Computed values

MnAs2Te4 [C2/m] / HSE / computed minimum direct energy gap: 1.05 eV / computed fundamental gap including spin–orbit effects: 0.83 eV
LaYO2Br2 [P4mm] / HSE / computed minimum direct energy gap: 5.35 eV / computed fundamental gap including spin–orbit effects: 5.21 eV / computed minimum vertical band gap in the presence of SOC: 5.21 eV
Sr3(PO4)2 (strontium phosphate) [Cmce] / HSE / computed minimum direct energy gap: 6.45 eV / computed fundamental gap including spin–orbit effects: 6.45 eV
KBrCl [C2/m] / HSE / computed minimum direct energy gap: 3.60 eV / computed fundamental gap including spin–orbit effects: 3.53 eV
Mg(ClO4)2 (magnesium perchlorate) [P21/c] / HSE / computed minimum direct energy gap: 7.91 eV / computed fundamental gap including spin–orbit effects: 7.87 eV
γ-trititanium pentoxide [C2/c] / GW (G0W0@HSE06) / computed minimum direct energy gap: 0.77 eV / computed fundamental gap including spin–orbit effects: 0.76 eV / magnitude of the valence-band-edge exchange splitting: 4.17 eV / energy separation between the spin-up and spin-down conduction band minima: 0.07 eV / QP weight at the VBM: 0.69 / quasiparticle weight at the conduction band minimum: 0.71; vs lab value: Ti3O5 (C2/m): band gap = 0.3 eV (single crystal, 295 K, onset of optical conductivity from polarized reflectivity), band gap = 0.14 eV
Ag3NiBr8 [C2/m] / HSE / computed minimum direct energy gap: 0.70 eV
Eu2OsH6 [Fm-3m] / r²SCAN / computed minimum direct energy gap: 0.35 eV / computed fundamental gap including spin–orbit effects: 0.16 eV
Hg2PdF4 [Immm] / HSE / computed minimum direct energy gap: 2.98 eV / computed fundamental gap including spin–orbit effects: 2.90 eV / computed minimum vertical band gap in the presence of SOC: 2.98 eV
FeIn3Ti2O10 [P21] / r²SCAN+U / computed minimum direct energy gap: 2.65 eV
pseudo-hollandite RbCr5Se8 / r²SCAN / computed minimum direct energy gap: 0.85 eV
NaLa3GeS7 [P63] / HSE / computed minimum direct energy gap: 3.17 eV / computed fundamental gap including spin–orbit effects: 2.92 eV
Sc7Cl10 (heptascandium decachloride) [C2/m] / HSE / computed minimum direct energy gap: 0.53 eV
RaCrTeO6 [C2] / HSE / computed minimum direct energy gap: 2.86 eV / computed fundamental gap including spin–orbit effects: 2.85 eV
C16H28CuN2O10S4 [P-1] / HSE / computed minimum direct energy gap: 1.62 eV
BaMgH4 [Cmcm] / HSE / computed minimum direct energy gap: 3.60 eV / computed fundamental gap including spin–orbit effects: 3.28 eV
SrBi2O6 [P63/mcm] / HSE / computed minimum direct energy gap: 2.87 eV / computed fundamental gap including spin–orbit effects: 2.63 eV / computed minimum vertical band gap in the presence of SOC: 2.89 eV; vs lab value: SrBi2O6 (P-31m): optical gap = 2.0 eV (diffuse reflectance)
Li6CoOF6 [C2/m] / HSE / computed minimum direct energy gap: 4.15 eV
KAg2AsSe3S [Cm] / HSE / computed minimum direct energy gap: 1.52 eV / computed fundamental gap including spin–orbit effects: 1.26 eV
Cs2Pb3F8 [C2/m] / HSE / computed minimum direct energy gap: 4.60 eV / computed fundamental gap including spin–orbit effects: 4.22 eV / computed minimum vertical band gap in the presence of SOC: 4.35 eV
LiMgAlF6 [P321] / GW (G0W0@r²SCAN) / computed minimum direct energy gap: 13.58 eV / QP weight at the VBM: 0.84 / quasiparticle weight at the conduction band minimum: 0.90
Li4TeO5 [P-1] / GW (G0W0@r²SCAN) / computed minimum direct energy gap: 6.30 eV / QP weight at the VBM: 0.79 / quasiparticle weight at the conduction band minimum: 0.83 / computed fundamental gap including spin–orbit effects: 6.12 eV / computed minimum vertical band gap in the presence of SOC: 6.30 eV
TlPbO(AsO4) [C2/c] / HSE / computed minimum direct energy gap: 3.75 eV / computed fundamental gap including spin–orbit effects: 3.61 eV / computed minimum vertical band gap in the presence of SOC: 3.69 eV
BaLa2Se4 [Pnma] / HSE / computed minimum direct energy gap: 2.21 eV / computed fundamental gap including spin–orbit effects: 2.13 eV
KFeBr3 [Pnma] / HSE / computed minimum direct energy gap: 3.87 eV
MgBeTe2 [I-42d] / GW (G0W0@r²SCAN) / computed minimum direct energy gap: 3.53 eV / QP weight at the VBM: 0.79 / quasiparticle weight at the conduction band minimum: 0.81 / computed fundamental gap including spin–orbit effects: 3.28 eV / computed minimum vertical band gap in the presence of SOC: 3.28 eV
NiF4 [C2/m] / HSE / computed minimum direct energy gap: 5.32 eV
Cs4PoS [P4/mmm] / HSE / computed minimum direct energy gap: 2.32 eV / computed fundamental gap including spin–orbit effects: 1.83 eV / computed minimum vertical band gap in the presence of SOC: 1.83 eV
NiSeO2 [P1] / HSE / computed minimum direct energy gap: 2.81 eV
Ra2UO3N [Immm] / HSE / computed minimum direct energy gap: 3.18 eV
AuAlS2 [C2/c] / HSE / computed minimum direct energy gap: 3.81 eV / computed fundamental gap including spin–orbit effects: 3.49 eV / computed minimum vertical band gap in the presence of SOC: 3.69 eV
MgH4C4O6 [I222] / r²SCAN / computed minimum direct energy gap: 5.17 eV